Calculated properties

TlInS in Cmcm, -2.4% biaxial strain in the (001) plane, other dimensions held
functional: r2SCAN meta-GGA
density of states within about 0.2 eV of the Fermi energy: 0.186 states/eV per atom
energy relative to the unstrained structure: 8.317 meV per atom
mean in-plane stress σ_∥ (positive = tensile): -2.033 GPa

Ca2Co4B4ON in Cmmm, +2.4% uniaxial strain along [100]
functional: r2SCAN meta-GGA
remark: without LO-TO splitting
ω_max(Γ): 1163 cm^-1

Sr2ScTaO6 in P4/mmm
functional: ωB97X
theoretical minimum direct energy gap: 9.611 eV

Hf2VMoGa2 in P-4m2
functional: HISS
theoretical band gap: 0.00 eV

B-type scandium oxide in C2/m, +1.5% uniaxial strain along [001]
functional: rigid-ion Morse (force field)
mean atomic volume: 11.6 Å³ per atom
measured: unstrained Sc2O3 (Ia-3): volume 11.92 Å³/atom (diffraction)

Pd3In in Pm-3m, -0.75% biaxial strain in the (111) plane
functional: DFT-LDA
remark: without LO-TO splitting
ω_max(Γ): 219 cm^-1

MgPb5SSe5 in P2/m
functional: HSE06 hybrid DFT
theoretical band gap: 0.78 eV

RhZn in Pm-3m, on the lattice of RhAl
functional: SCAN
density of states within about 0.2 eV of the Fermi energy: 0.572 states/eV per atom
mean magnitude of the group velocity on the Fermi surface: 6.143 10⁵ m/s

La3ZnCdSn2 in Imm2
functional: HSE06 hybrid DFT
theoretical band gap: 0.00 eV

Mg4ZnO5 in I4/mmm
functional: SCAN+rVV10
remark: doubtful: it includes the strain energy of another functional's geometry
formation energy from the elements: -2.81 eV atom⁻¹

ScW in P4/nmm
functional: optB88-vdW
mean atomic volume: 19.6 Å³ per atom

MgSc3O in Pm-3m, +4.5% shear strain between [110] and [001]
functional: r²SCAN-L
density of states within about 0.2 eV of the Fermi energy: 0.553 states/eV per atom
energy relative to the unstrained structure: 8.955 meV per atom
σ_shear: 3.516 GPa

Sc2InAl2N5 in C2/m
functional: r2SCAN meta-GGA
formation energy from the elements: -1.31 eV atom⁻¹

Cd2SnSeS3 in Cm
functional: GGA-PBEsol
bulk modulus B_0: 27 GPa

SrAg5 in P6/mmm, +1.5% biaxial strain in the (11-20) plane
functional: HSE06 hybrid DFT
mean atomic volume: 22.6 Å³ per atom
measured: unstrained SrAg5 (P6/mmm): volume 21.47 Å³/atom (diffraction)

magnesium cyanamide in R-3m, +2% uniaxial strain along [0001]
functional: r2SCAN meta-GGA
remark: without LO-TO splitting
ω_max(Γ): 2157 cm^-1